Computed values

Compound & Space group & System & Theory & Shear modulus (Hill average) [GPa] & Young's modulus (Hill average) [GPa] & Elastic constant C11 [GPa] & Elastic constant C12 [GPa] & Elastic constant C44 [GPa] & Poisson's ratio (Hill average) & lab value \\
\hline
PbSe & Fm-3m & on the lattice of PbS & DFT-PBEsol & 36.01 & 94.24 & 212.2 & 16.83 & 15.65 & 0.308 & unstrained PbSe (Fm-3m): Young's modulus 65.2 GPa (300 K, ultrasonic pulse-echo), C11 123.7 GPa (300 K); unstrained PbSe (clausthalite, Fm-3m): shear modulus 25.9 GPa; unstrained PbSe (rock salt, Fm-3m): C12 19.8 GPa (195.8 K), C44 15.9 GPa (298 K), Poisson's ratio 0.29 (ultrasonic sound velocity) \\